DFT results

Q: What does GGA-PBEsol give for BaPtCdGa$_{2}$ in I$\bar{4}$m2 ([110] axis strained by -2.25%, remaining dimensions unchanged)?
A: The electronic density of states near the Fermi level (within about 0.2 eV) is 0.674 states/eV per atom, the strain energy E$_{s}$ is 3.163 meV/atom and the stress along the uniaxial loading direction (positive for tension) is -2.011 GPa.

Task: estimate the HSE12s result for Co$_{2}$B in I4/mcm (at 7.5 GPa) (remark: doubtful: it relaxed to a cell whose proportions differ from the given one's by over 8%).
Answer: electronic density of states near the Fermi level (within about 0.2 eV) 0.221 states/eV per atom, spin polarization near E$_{F}$ -23.53 % and largest on-site spin moment 1.998 Bohr magnetons
Measurements on Co2B (I4/mcm) at ambient pressure find an ordered moment of 0.81 μB (single crystal, for Co, magnetometry).

Task: estimate the r²SCAN result for TiPt$_{8}$ in I4/mmm ([001] axis strained by +1%, remaining dimensions unchanged).
Answer: electronic density of states near the Fermi level (within about 0.2 eV) 0.905 states/eV per atom, strain energy E$_{s}$ 1.573 meV/atom and stress along the uniaxial loading direction (positive for tension) 3.353 GPa

Task: estimate the GGA-PBEsol result for Hf$_{5}$Ga$_{2}$C$_{3}$ in R$\bar{3}$m.
Answer: electronic density of states near the Fermi level (within about 0.2 eV) 0.261 states/eV per atom

Q: What does SCAN give for AsTe in Fm$\bar{3}$m (+2.4% [001]/[110] shear strain)?
A: The electronic density of states near the Fermi level (within about 0.2 eV) is 0.482 states/eV per atom and the average electron speed at the Fermi level is 16.23 10⁵ m/s.

Q: What does MS-PBEl give for LaY$_{4}$ in R$\bar{3}$m?
A: The electronic density of states near the Fermi level (within about 0.2 eV) is 1.591 states/eV per atom.

Q: What does GGA-PBEsol give for IrSb in F$\bar{4}$3m?
A: The electronic density of states near the Fermi level (within about 0.2 eV) is 0.583 states/eV per atom, the average electron speed at the Fermi level is 7.388 10⁵ m/s and the ΔE (vs. P63/mmc phase) is 520.0 meV/atom.

Task: estimate the optB88-vdW result for Zr$_{2}$Mn$_{3}$Al in R$\bar{3}$m (at 5 GPa).
Answer: electronic density of states near the Fermi level (within about 0.2 eV) 1.057 states/eV per atom

Task: estimate the GGA-PBEsol result for Au$_{5}$NiSb in P4/mmm (in the Au$_{5}$NiAs lattice).
Answer: electronic density of states near the Fermi level (within about 0.2 eV) 0.472 states/eV per atom, Voigt–Reuss–Hill shear modulus 34.62 GPa, modulus of elasticity (Hill average) 97.49 GPa, elastic constant C$_{11}$ 208.6 GPa, elastic constant C$_{12}$ 143.3 GPa and elastic constant C$_{13}$ 171.0 GPa

Q: What does vdW-DF3-opt1 give for V$_{2}$MoGe$_{2}$ in P4/mbm ((110) in-plane biaxial strain of -1%)?
A: The electronic density of states near the Fermi level (within about 0.2 eV) is 0.918 states/eV per atom.

Task: estimate the r²SCAN result for Nb$_{4}$Ga$_{3}$ in P6/mmm (uniaxially strained by -0.5% along [1$\bar{1}$00]).
Answer: electronic density of states near the Fermi level (within about 0.2 eV) 0.757 states/eV per atom, strain energy E$_{s}$ 0.329 meV/atom and stress along the uniaxial loading direction (positive for tension) -1.002 GPa

Q: What does r²SCAN give for Sc$_{2}$S in P6$_{3}$mc?
A: The electronic density of states near the Fermi level (within about 0.2 eV) is 0.910 states/eV per atom.

Q: What does LDA give for MgIrNiGa in F-43m?
A: The electronic density of states near the Fermi level (within about 0.2 eV) is 0.421 states/eV per atom, the average electron speed at the Fermi level is 5.279 10⁵ m/s, the Voigt–Reuss–Hill shear modulus is 45.97 GPa, the modulus of elasticity (Hill average) is 127.3 GPa, the elastic constant C$_{11}$ is 200.0 GPa and the elastic constant C$_{12}$ is 175.2 GPa.

Task: estimate the HSE12s result for SmRhP in I4$_{1}$md (in the LaRhP lattice).
Answer: electronic density of states near the Fermi level (within about 0.2 eV) 0.436 states/eV per atom, spin polarization near E$_{F}$ 7.61 % and largest on-site spin moment 5.080 Bohr magnetons

Task: estimate the mBEEF result for Hg$_{7}$Al in Fm$\bar{3}$m.
Answer: electronic density of states near the Fermi level (within about 0.2 eV) 0.250 states/eV per atom

Q: What does r²SCAN give for CoGaAl$_{2}$ in Cmcm ((010) in-plane biaxial strain of -2%)?
A: The electronic density of states near the Fermi level (within about 0.2 eV) is 0.326 states/eV per atom, the strain energy E$_{s}$ is 7.005 meV/atom and the mean in-plane stress σ$_{∥}$ (positive = tensile) is -4.292 GPa.

Task: estimate the LDA result for Si$_{3}$Sb$_{4}$ in C2/m (at 7.5 GPa).
Answer: electronic density of states near the Fermi level (within about 0.2 eV) 0.460 states/eV per atom

Q: What does SCAN give for HgSnSeTe in Amm2?
A: The electronic density of states near the Fermi level (within about 0.2 eV) is 0.347 states/eV per atom.

Task: estimate the vdW-DF3-opt2 result for anti-CdI2-type Ti$_{2}$O (uniaxially strained by +1% along [0001]).
Answer: electronic density of states near the Fermi level (within about 0.2 eV) 0.365 states/eV per atom and average electron speed at the Fermi level 3.826 10⁵ m/s

Task: estimate the r2SCAN+rVV10 result for MgIrRuMnC in Pmmm (remark: not the ground state).
Answer: electronic density of states near the Fermi level (within about 0.2 eV) 0.446 states/eV per atom, spin polarization near E$_{F}$ 23.32 % and largest on-site spin moment 3.281 Bohr magnetons

Task: estimate the GGA-PBEsol result for cubic perovskite BaVO$_{3}$.
Answer: electronic density of states near the Fermi level (within about 0.2 eV) 0.348 states/eV per atom, spin polarization near E$_{F}$ 12.85 % and largest on-site spin moment 0.282 Bohr magnetons

Q: What does GGA-PBEsol give for TiMoP$_{2}$ in P6$_{3}$/mmc?
A: The electronic density of states near the Fermi level (within about 0.2 eV) is 0.477 states/eV per atom, the Voigt–Reuss–Hill shear modulus is 117.5 GPa, the modulus of elasticity (Hill average) is 291.8 GPa, the elastic constant C$_{11}$ is 268.4 GPa, the elastic constant C$_{12}$ is 105.9 GPa and the elastic constant C$_{13}$ is 152.5 GPa.

Task: estimate the LDA result for CdI2-type HfTe$_{2}$ ([11$\bar{2}$0] axis strained by +1.6%, remaining dimensions unchanged).
Answer: electronic density of states near the Fermi level (within about 0.2 eV) 0.274 states/eV per atom, average electron speed at the Fermi level 4.033 10⁵ m/s, strain energy E$_{s}$ 1.948 meV/atom and stress along the uniaxial loading direction (positive for tension) 1.404 GPa

Task: estimate the GGA-PBEsol result for PtSi$_{4}$ in Ccce.
Answer: electronic density of states near the Fermi level (within about 0.2 eV) 0.109 states/eV per atom

Task: estimate the optB88-vdW result for Pt2Ni3Al5 in C2/m (+3% biaxial strain in the (001) plane, other dimensions held).
Answer: electronic density of states near the Fermi level (within about 0.2 eV) 0.399 states/eV per atom

Q: What does AM05 give for PdNi$_{2}$Cd in P4/mmm?
A: The electronic density of states near the Fermi level (within about 0.2 eV) is 1.132 states/eV per atom, the average electron speed at the Fermi level is 2.738 10⁵ m/s, the spin polarization near E$_{F}$ is -49.66 % and the largest on-site spin moment is 0.453 Bohr magnetons.

Task: estimate the WC result for Co$_{7}$Sn in Fm$\bar{3}$m.
Answer: electronic density of states near the Fermi level (within about 0.2 eV) 1.392 states/eV per atom, spin polarization near E$_{F}$ -70.48 % and largest on-site spin moment 1.780 Bohr magnetons

Task: estimate the HSE06 result for Ba$_{2}$AgTl$_{4}$Al$_{3}$ in P$\bar{4}$m2.
Answer: electronic density of states near the Fermi level (within about 0.2 eV) 0.360 states/eV per atom

Task: estimate the r2SCAN+D3(BJ)-ATM result for YRu in Pm-3m.
Answer: electronic density of states near the Fermi level (within about 0.2 eV) 0.660 states/eV per atom and average electron speed at the Fermi level 7.030 10⁵ m/s

Task: estimate the r2SCAN+SOC result for AgInGa$_{5}$ in P4/mmm ((110) in-plane biaxial strain of +2.4%).
Answer: electronic density of states near the Fermi level (within about 0.2 eV) 0.345 states/eV per atom and mean in-plane stress σ$_{∥}$ (positive = tensile) 0.473 GPa

Q: What does r2SCAN+SOC give for NiAs-type NbS ([11$\bar{2}$0] axis strained by -2.25%, remaining dimensions unchanged)?
A: The electronic density of states near the Fermi level (within about 0.2 eV) is 0.641 states/eV per atom, the average electron speed at the Fermi level is 5.421 10⁵ m/s, the strain energy E$_{s}$ is 6.398 meV/atom and the stress along the uniaxial loading direction (positive for tension) is -5.929 GPa.

Task: estimate the LDA result for RuIr$_{4}$Ni$_{5}$ in P3m1.
Answer: electronic density of states near the Fermi level (within about 0.2 eV) 1.569 states/eV per atom, spin polarization near E$_{F}$ -26.03 % and largest on-site spin moment 0.620 Bohr magnetons